* CaV3O8 (C2/m): HSE06 hybrid DFT volume 13.4 Å^3/atom
* Pr2NdSi2 (P4/mbm): r2SCAN meta-GGA volume 27.0 Å^3/atom
* N11Si6Y3 (P4bm, #100): r2SCAN meta-GGA volume 11.9 Å^3/atom
* VSbO5 (C2/c): r2SCAN+U volume 14.4 Å^3/atom
* F6NiTi (R-3, #148): r2SCAN+rVV10 volume 11.9 Å^3/atom
* Li3GdBr6 (C2): r2SCAN+rVV10 volume 25.9 Å^3/atom
* Ag2MgSnTe4 (I-4, #82): r2SCAN meta-GGA volume 33.6 Å^3/atom
* Ti2MoCu (P4/mmm): r2SCAN meta-GGA volume 15.1 Å^3/atom
* MgCd2Se2S (Cc): r2SCAN meta-GGA volume 26.7 Å^3/atom
* CNi26Si26Zr13 (I4/m, #87), NM calculation: r2SCAN meta-GGA volume 13.5 Å^3/atom
* UO2(C3H12N2)(SO4)2·H2O (P2/c, #13): r2SCAN+rVV10 volume 9.3 Å^3/atom [experiment: volume = 9.48 Å³/atom (150 K, diffraction)]
* Cu2CdGeTe3S (Cm): r2SCAN meta-GGA volume 26.2 Å^3/atom
* AgF6Sn (P-1, #2): r2SCAN meta-GGA volume 14.5 Å^3/atom [experiment: volume = 14.73 Å³/atom (diffraction)]
* Hf15NiO32 (P1, #1): r2SCAN meta-GGA volume 11.1 Å^3/atom
* F48FeGe3S8 (C2/m, #12): r2SCAN+rVV10 volume 13.9 Å^3/atom
* As4La5Se (Immm, #71): r2SCAN+rVV10 volume 29.1 Å^3/atom